Computed values

1. dimolybdenum phosphide [P2₁/m, monoclinic]: DFT-r2SCAN V/N 14.8 Å3/atom
2. NaCuSe [P4/nmm, tetragonal]: DFT-r2SCAN V/N 18.7 Å3/atom; vs experimental value: volume 19.11 Å³/atom (diffraction)